| compound | symmetry | method | remark | result | experiment |
|---|---|---|---|---|---|
| CrF₂ | P2₁/c, monoclinic | vdW-DF2 | - | cell parameter a 3.692 angstrom; lattice parameter b 4.768 angstrom; c 5.607 angstrom; lattice parameter β 121.18 ° | a = 3.505 Å (diffraction cell quoted from ICSD 31827, on the paper's own axes) |
| Al₄W | Cm, monoclinic | r²SCAN+D4 | - | cell parameter a 5.226 angstrom; lattice parameter b 17.633 angstrom; c 5.182 angstrom; lattice parameter β 99.69 ° | - |
| FeB-type NiY | - | GGA-PBEsol | - | cell parameter a 7.008 angstrom; lattice parameter b 4.109 angstrom; c 5.373 angstrom | a = 7.12 Å (single crystal, single-crystal rotation and Weissenberg X-ray photographs, on the paper's own axes) |
| orthorhombic N₂SiZn | - | PBE0 | - | cell parameter a 5.238 angstrom; lattice parameter b 6.262 angstrom; c 5.018 angstrom | a = 5.246, b = 6.28, c = 5.022 Å (powder XRD, on the paper's own axes) |
| Se₅SnSr₂ | P2₁2₁2, orthorhombic | B3LYP | - | cell parameter a 12.301 angstrom; lattice parameter b 17.192 angstrom; c 8.934 angstrom | a = 12.057, b = 16.583, c = 8.639 Å (293 K, diffraction, on the paper's own axes) |
| NbSe₃ | P2₁/m, monoclinic | BLYP | it relaxed far from the starting structure | cell parameter a 18.787 angstrom; lattice parameter b 3.598 angstrom; c 20.469 angstrom; lattice parameter β 130.72 ° | - |
| N₆Sr | Fddd, orthorhombic | HSEsol | - | cell parameter a 6.061 angstrom; lattice parameter b 11.463 angstrom; c 11.724 angstrom | a = 6.12, b = 11.546, c = 11.826 Å (single crystal, single-crystal X-ray diffraction, on the paper's own axes) |
| Ti4O7 | P-1 | RPBE | - | cell parameter a 5.676 angstrom; lattice parameter b 7.021 angstrom; c 7.233 angstrom; interaxial angle alpha 64.18 °; lattice parameter β 70.95 °; unit cell angle ∠(a, b) 74.90 ° | a = 5.593 Å (X-ray diffraction, on the paper's own axes) |
| spinel Ga₂O₄Zn | - | r²SCANh | - | cell parameter a 8.304 angstrom | a = 8.37 Å (spinel) |
| LaCuOTe | P4/nmm | HSE06+D3 | - | cell parameter a 4.120 angstrom; c 9.102 angstrom | a = 4.181, c = 9.344 Å |
| BiO₁₂P₃Pb₃ | Cc, monoclinic | MS2 | - | cell parameter a 10.395 angstrom; lattice parameter b 14.675 angstrom; c 8.991 angstrom; lattice parameter β 125.25 ° | - |
| 312 MAX phase C₂GeTi₃ | - | OFR2 | - | cell parameter a 3.082 angstrom; c 17.708 angstrom | a = 3.07, c = 17.76 Å |